chalcopyrite BeGeAs2 | HSE06 hybrid DFT | computed band gap 1.28 eV
Y4As3S (space group Cmmm) | HSE06 hybrid DFT | computed band gap 0.00 eV
ordered Ba0.5Sr0.25Ca0.25S (space group Cmmm) | WC | computed band gap 2.09 eV
c-boron monophosphide, -1% equibiaxial strain in (110) | DFT (PBEsol) | computed band gap 0.97 eV [lab value: unstrained BP (F-43m): band gap 2.0 eV (300 K)]
SrSnTe2 (space group Cm) | HSEsol | computed band gap 1.04 eV
beryllium monosulfide (BeS) (space group P4/nmm) | DD-r²SCANH | computed band gap 5.29 eV [lab value: BeS (F-43m): band gap 5.5 eV]
stannite Cu2CdGeSe4 (space group I-42m), -0.8% uniaxial strain along [100] | HSE12s | computed band gap 1.17 eV [lab value: unstrained Cu2CdGeSe4 (tetragonal stannite, I-42m): band gap 1.2 eV (single crystal, 300 K, optical absorption)]
Ti3GeO8 (space group Pmmm) | GW (G0W0@r²SCAN) | computed band gap 2.97 eV
vanadium metal (V) (space group Fd-3m) | OFR2 | computed band gap 0.00 eV [lab value: V (Im-3m): band gap 0 eV (a metal, no gap)]
BiSb3S4F4 (space group Pm) | DD-RSH-CAM | computed band gap 2.38 eV
CsAg (space group Pm-3m) | sX-LDA | computed band gap 0.00 eV
rock salt strontium monotelluride (space group Fm-3m) | HSE06 hybrid DFT | computed band gap 2.49 eV [lab value: smallest direct gap 3.6 eV (optical spectroscopy)]
rocksaline MgMoN2, biaxially strained by +3% in the (0001) plane, cell otherwise fixed | optB88-vdW | computed band gap 0.33 eV
ordered Mg0.5Zn0.5O (space group P4/nmm), under 4.5 GPa pressure | r2SCAN meta-GGA | computed band gap 2.81 eV [lab value: Mg0.5Zn0.5O (alloy, P63mc): band gap 4.5 eV (film)]
ordered Ge0.25Si0.75 (space group C2/m) | r²SCAN0 | computed band gap 1.83 eV
CaNiC2 (space group Amm2) | vdW-DF3-opt1 | computed band gap 0.00 eV
two-layer pseudowollastonite (CaSiO3) (space group C2/c), +1% biaxial strain in the (001) plane | r2SCAN meta-GGA | computed band gap 5.43 eV
WTiMo2Te8 (space group Pmm2), under 0.5 GPa pressure | mBEEF | computed band gap 0.00 eV
MgZn2P2 (space group P-3m1) | HSE06 hybrid DFT | computed band gap 1.24 eV
NiSn4 (space group I4/mmm), -2.4% equibiaxial strain in (001) | HSE06 hybrid DFT | computed band gap 0.00 eV
Hf2Ni (space group I4/mcm) | HSE06 hybrid DFT | computed band gap 0.00 eV [lab value: band gap 0 eV (C16, a metal, no gap)]
GaAl6P7 (space group R3m), constrained to the GaAl6As7 lattice | M06-2X | computed band gap 4.33 eV
Ga2In2BN5 (space group Imm2) | HSE06 hybrid DFT | computed band gap 1.86 eV
Sc2GaAlN4 (space group P2/m), +2% uniaxial strain along [100], other dimensions held | B3PW91 (remark: doubtful: the step to a band edge, which was taken from another method's bands, may not hold here) | computed band gap 2.69 eV
Cu3ScAl2O6 (space group C2/m) | DFT (PBEsol) | computed band gap 2.10 eV
Ta3HfW2 (space group P4/mmm) | optB88-vdW | computed band gap 0.00 eV
Pd2AgSn (space group Fm-3m) | LAK | computed band gap 0.00 eV
ordered SnS0.2Te0.8 (space group R-3m) | M08-HX (remark: doubtful) | computed band gap 1.96 eV
TlCl2Br (space group Cm), under 3 GPa pressure | HSE06+D3 | computed band gap 2.94 eV
kesterite Ag2ZnGeS4 (space group I-4) | r2SCAN meta-GGA | computed band gap 1.45 eV [lab value: Ag2ZnGeS4 (phase not stated): band gap 2.5 eV (powder)]
ordered CdS0.25Se0.25Te0.5 (space group R3m), under 3 GPa pressure | TASK | computed band gap 0.00 eV
MgB2GeN4 (space group I-42m), at 8 GPa | GLLB-SC | computed band gap 5.49 eV